DFT results

GGA-PBE gives Ni₅Pt in Cmmm (+1% axial strain in the [001] direction) a density of states within about 0.2 eV of the Fermi level of 1.646 states/eV per atom, a spin polarisation near the Fermi level of -75.46 %, a largest spin moment on one atom of 0.686 μB, an energy relative to the unstrained cell of 0.526 meV/atom and a uniaxial stress, positive in tension of 1.627 GPa. GGA-PBEsol predicts that BaSrAl8 in Cmmm (+1.6% uniaxial strain along [100], other dimensions held) has a theoretical band gap of 0.0 eV. GGA-PBEsol predicts that Ge₃Si in P3m1 has a lowest optical phonon at the zone centre (negative if imaginary) of 55.76 cm⁻¹. GGA-PBE predicts that Ag₃AuCu₂Sn₂ in Amm2 ((001)-plane biaxial strain: -0.75%) (remark: doubtful) has an energy relative to the unstrained cell of 0.409 meV/atom. vdW-DF-cx predicts that GeSi2O6 in C222 has a volume of 15 Å³/atom. GGA-PBEsol predicts that a freestanding sheet of SrTe₆Zr (strained +0.75% along both in-plane axes) (remark: doubtful) has a work function of 4.5 eV. GGA-PBEsol predicts that Nb₂P₅Ta₃ in Cm has a mean distance from the P site to its 6 nearest neighbours of 2.520 Å. GGA-PBE gives CuInO₈W₂ in P2 (-1% axial strain in the [001] direction) (remark: doubtful) a mean electron effective mass of 1.80 m_e. GGA-PBEsol predicts that Al₅In₃N₈ in P3m1 has a volume of 12 Å³/atom. GGA-PBEsol gives cubic barium tin oxide in Pm3̄m ((111)-plane biaxial strain: -1%) a volume of 14 Å³/atom. As measured, unstrained BaSnO3 (Pm-3m) has a volume of 13.87 Å³/atom (diffraction). LAK gives S₄TeZn₅ in I4̄m2 ((001)-plane biaxial strain: +1.5%) a mean electron effective mass of 0.21 m_e. GGA-PBE predicts that CrF₁₂K₄Pt in R3̄m has a largest spin moment on one atom of 1.604 μB. MACE-MPA-0 (machine-learned potential) gives Ge₃Ta₂Zr in P3̄m1 a formation energy of -0.2 eV/atom. SevenNet-0 (machine-learned potential) gives perovskite cadmium titanium oxide in Pnma a formation energy of -2.3 eV/atom. In experiments on CdTiO3 (phase not stated), the formation enthalpy is -1231.8 kJ/mol, or -2.5535 eV/atom (298 K). HSE06 gives O₈TiV₂Zr in Cm a net magnetic moment of 0.2 μB/atom. GGA-PBEsol predicts that PbSnO3 in P4mm (on the lattice of PbTiO3) has a hole mass (harmonic mean over directions) of 0.647 m_e.